Simulation summary

With r²SCAN+U+rVV10, we obtain for Na3MnIn3Br8 [R-3m] an atomic volume of 31.2 A^3/atom.
Calculations on Ti2Se3 [R-3c] with r2SCAN meta-GGA yield an incompressibility of 84 GPa.
With r2SCAN meta-GGA, we obtain for Sc4Pt3 [R-3] a ρλ figure of merit along the worst transport axis of 25.9 ×10⁻¹⁶ Ω m².
Calculations on orthorhombic La2Pd2Cu [No. 71] with r2SCAN meta-GGA yield a Re εr at 633 nm wavelength of -4.1 and an imaginary part of the relative permittivity at 633 nm of 15.
With r²SCAN+rVV10, we obtain for Rb3K2InI6 [C2/m] a Vzz at the K nucleus of 0.22 ×10²¹ V/m², a ηQ(K) of 0.14, an absolute value of eQV_zz/h at the potassium nucleus of 0.326 MHz, a highest nuclear quadrupole resonance frequency of potassium of 0.164 MHz, a Vzz at the In nucleus of 0.42 ×10²¹ V/m² and a ηQ(In) of 0.10.
Calculations on rhombohedral BiMn2ScO6 [No. 146] with r²SCAN+U shifted to the HSE06 gap yield a calculated absorption edge offset above Eg of 0.43 eV, a threshold energy for direct absorption of 10 per micrometer of 1.81 eV, a 589 nm absorption coefficient due to k-conserving transitions of 28 per μm and a limiting efficiency of a 0.5-micrometre-thick solar cell based on the direct absorption spectrum of 19.3 %.
With r²SCAN+U, we obtain for cubic Sr2FeHfO6 [No. 225] a DOS at the Fermi level of 0.13 per eV per atom.
Calculations on monoclinic NH4ZrF5·H2O [No. 14] with r²SCAN+rVV10 yield an atomic volume of 9.2 A^3/atom. In experiments on NH4ZrF5·H2O (P21/c), the volume is 9.54 Å³/atom (diffraction).